Calculated properties

| Compound | Space group | Case | Functional | Remark | Result | measured |
|---|---|---|---|---|---|---|
| Ge2 Mg1 Pd1 Sr1 | I$\bar{4}$m2 | sheared by +4.5% between the [100] and [001] axes | SCAN | - | density of states N(E) averaged over approximately E$_{F}$ ± 0.2 eV 0.319 states/eV per atom | - |
| Au2 Ga2 Sc1 Sr1 | P$\bar{3}$m1 | - | r2SCAN+SOC | - | density of states N(E) averaged over approximately E$_{F}$ ± 0.2 eV 0.425 states/eV per atom | - |
| Ba2SrCaAg | P4/mmm | - | r2SCAN+SOC | - | density of states N(E) averaged over approximately E$_{F}$ ± 0.2 eV 0.974 states/eV per atom | - |
| Ga2 Ta1 V1 | Amm2 | - | WC | - | density of states N(E) averaged over approximately E$_{F}$ ± 0.2 eV 0.354 states/eV per atom; average v$_{F}$ 3.486 10⁵ m/s | - |
| Mn3Pt2 | P4/mmm | +1% uniaxial strain along [100] | r2SCAN meta-GGA | not the ground state | density of states N(E) averaged over approximately E$_{F}$ ± 0.2 eV 0.365 states/eV per atom; spin polarisation in the vicinity of the Fermi level -33.94 %; largest local magnetic moment (spin contribution) 4.192 μB | - |
| As2 Ca1 La1 Pd2 | P$\bar{3}$m1 | - | DFT (PBEsol) | - | density of states N(E) averaged over approximately E$_{F}$ ± 0.2 eV 0.313 states/eV per atom; modulus of rigidity (Hill average) 36.90 GPa; E$_{VRH}$ 96.87 GPa; elastic tensor component C$_{11}$ 180.0 GPa; elastic tensor component C$_{12}$ 105.7 GPa; elastic tensor component C$_{13}$ 43.55 GPa | - |
| Nb3 W5 | Pmm2 | - | HSE06 hybrid DFT | - | density of states N(E) averaged over approximately E$_{F}$ ± 0.2 eV 0.624 states/eV per atom | - |
| CsCl-type iron monoaluminide | - | - | DFT-LDA | - | density of states N(E) averaged over approximately E$_{F}$ ± 0.2 eV 1.116 states/eV per atom; average v$_{F}$ 3.221 10⁵ m/s; spin polarisation in the vicinity of the Fermi level -60.92 %; largest local magnetic moment (spin contribution) 0.666 μB | ordered moment = 0 μB (for Fe) |
| Ba1 Fe1 O3 | Pm$\bar{3}$m | (001)-plane biaxial strain: -1.5% | LDA+U | - | density of states N(E) averaged over approximately E$_{F}$ ± 0.2 eV 0.161 states/eV per atom; spin polarisation in the vicinity of the Fermi level 71.50 %; largest local magnetic moment (spin contribution) 3.606 μB; energy difference ΔE with respect to the unstrained lattice 5.253 meV/atom; direction-averaged in-plane stress σ$_{ip}$ (positive for tension) -4.678 GPa | - |
| ScRu3B2 | P6/mmm | - | DFT-LDA | - | density of states N(E) averaged over approximately E$_{F}$ ± 0.2 eV 0.611 states/eV per atom | - |
| Sr2PtPd3 | R-3m | - | DFT (PBEsol) | - | density of states N(E) averaged over approximately E$_{F}$ ± 0.2 eV 0.557 states/eV per atom; modulus of rigidity (Hill average) 42.63 GPa; E$_{VRH}$ 112.8 GPa; elastic tensor component C$_{11}$ 162.0 GPa; elastic tensor component C$_{12}$ 78.67 GPa; elastic tensor component C$_{13}$ 72.29 GPa | - |
| Au2 Cu2 In1 | C2/m | - | r2SCAN meta-GGA | - | density of states N(E) averaged over approximately E$_{F}$ ± 0.2 eV 0.280 states/eV per atom; ρ$_{0λ}$ averaged over transport directions 9.042 10⁻¹⁶ Ω m² | - |
| Al1 N2 Ru1 Ti4 | P$\bar{6}$m2 | - | DFT-LDA | - | density of states N(E) averaged over approximately E$_{F}$ ± 0.2 eV 0.596 states/eV per atom | - |
| Ag1 Cu1 Ga1 Sc1 | F$\bar{4}$3m | - | DFT (PBEsol) | - | density of states N(E) averaged over approximately E$_{F}$ ± 0.2 eV 0.357 states/eV per atom; average v$_{F}$ 6.083 10⁵ m/s; modulus of rigidity (Hill average) 25.96 GPa; E$_{VRH}$ 72.30 GPa; elastic tensor component C$_{11}$ 125.4 GPa; elastic tensor component C$_{12}$ 105.3 GPa | - |
| C2 Ga1 Ni1 W4 | P$\bar{6}$m2 | in the V$_{4}$NiGaC$_{2}$ lattice | HSE12s | - | density of states N(E) averaged over approximately E$_{F}$ ± 0.2 eV 0.544 states/eV per atom | - |
| Pd1 Rh2 Zn3 | P4/mmm | - | DFT (PBEsol) | - | density of states N(E) averaged over approximately E$_{F}$ ± 0.2 eV 0.414 states/eV per atom; modulus of rigidity (Hill average) 77.90 GPa; E$_{VRH}$ 205.4 GPa; elastic tensor component C$_{11}$ 249.9 GPa; elastic tensor component C$_{12}$ 160.3 GPa; elastic tensor component C$_{13}$ 155.6 GPa | - |
| Si3 Sn1 | Pmma | -3% [001] uniaxial strain, lateral dimensions fixed | optB86b-vdW | - | density of states N(E) averaged over approximately E$_{F}$ ± 0.2 eV 0.114 states/eV per atom | - |
| RuSn2 | I4/mcm | - | DFT-LDA | - | density of states N(E) averaged over approximately E$_{F}$ ± 0.2 eV 0.627 states/eV per atom | - |
| famatinite-type Cu$_{3}$AsSe$_{4}$ | - | sheared by +4.5% between the [110] and [001] axes | DFT-LDA | - | density of states N(E) averaged over approximately E$_{F}$ ± 0.2 eV 0.345 states/eV per atom; energy difference ΔE with respect to the unstrained lattice 4.688 meV/atom; shear stress 1.562 GPa | - |
| Li1 O8 | C2 | (001)-plane biaxial strain: -0.8% | r2SCAN meta-GGA | - | density of states N(E) averaged over approximately E$_{F}$ ± 0.2 eV 0.273 states/eV per atom; energy difference ΔE with respect to the unstrained lattice 0.408 meV/atom; direction-averaged in-plane stress σ$_{ip}$ (positive for tension) -0.858 GPa | - |
| Cu2HgPbS4 | I-42m | at 2 GPa | DFT-LDA | - | density of states N(E) averaged over approximately E$_{F}$ ± 0.2 eV 0.254 states/eV per atom | - |
| Mo1 Pd4 | I4/m | (001)-plane biaxial strain: +2% | HSE06 hybrid DFT | - | density of states N(E) averaged over approximately E$_{F}$ ± 0.2 eV 0.600 states/eV per atom; energy difference ΔE with respect to the unstrained lattice 6.364 meV/atom; direction-averaged in-plane stress σ$_{ip}$ (positive for tension) 3.421 GPa | - |
| Al1 Au3 Sc4 | R$\bar{3}$m | at a pressure of 3 GPa | r2SCAN+D3(BJ)-ATM | - | density of states N(E) averaged over approximately E$_{F}$ ± 0.2 eV 0.611 states/eV per atom | - |
| Ti2In | Cmcm | - | DFT (PBEsol) | - | density of states N(E) averaged over approximately E$_{F}$ ± 0.2 eV 1.034 states/eV per atom | - |
| LiO$_{2}$ (lithium superoxide) | Immm | - | DFT (PBEsol) | - | density of states N(E) averaged over approximately E$_{F}$ ± 0.2 eV 0.378 states/eV per atom; orientationally averaged unscreened plasma frequency 3.846 eV; ρ$_{0λ}$ averaged over transport directions 12.70 10⁻¹⁶ Ω m² | - |
| A15 Ta3Au | Pm-3n | +1% uniaxial strain along [001] | DFT (PBEsol) | - | density of states N(E) averaged over approximately E$_{F}$ ± 0.2 eV 1.471 states/eV per atom; energy difference ΔE with respect to the unstrained lattice 1.799 meV/atom; σ (uniaxial, tension positive) 3.451 GPa | - |
| B3 N4 Sb1 | P$\bar{4}$m2 | - | GFN1-xTB (tight binding) | - | density of states N(E) averaged over approximately E$_{F}$ ± 0.2 eV 0.454 states/eV per atom; modulus of rigidity (Hill average) 93.07 GPa; E$_{VRH}$ 251.5 GPa; elastic tensor component C$_{11}$ 631.7 GPa; elastic tensor component C$_{12}$ 121.3 GPa; elastic tensor component C$_{13}$ 163.6 GPa | - |
| Ga1 Nb1 Ni4 | C2/m | (010)-plane biaxial strain: -2% | DFT-LDA | - | density of states N(E) averaged over approximately E$_{F}$ ± 0.2 eV 0.594 states/eV per atom | - |
| Au1 Nb7 | P4/mmm | at a pressure of 16 GPa | r2SCAN+SOC | - | density of states N(E) averaged over approximately E$_{F}$ ± 0.2 eV 0.800 states/eV per atom | - |
| Mn1 Ni2 | Fd$\bar{3}$m | - | OFR2 | not the ground state | density of states N(E) averaged over approximately E$_{F}$ ± 0.2 eV 0.881 states/eV per atom; spin polarisation in the vicinity of the Fermi level -58.39 %; largest local magnetic moment (spin contribution) 3.771 μB | - |
| Ir2 Ru1 W1 | I4/mmm | - | DFT-LDA | - | density of states N(E) averaged over approximately E$_{F}$ ± 0.2 eV 0.673 states/eV per atom; average v$_{F}$ 4.813 10⁵ m/s | - |
| C1 Ge2 Pb2 Sn1 | I$\bar{4}$m2 | sheared by +1.8% between the [001] and [110] axes | r2SCAN+rVV10 | - | density of states N(E) averaged over approximately E$_{F}$ ± 0.2 eV 0.230 states/eV per atom; energy difference ΔE with respect to the unstrained lattice 0.950 meV/atom; shear stress 0.648 GPa | - |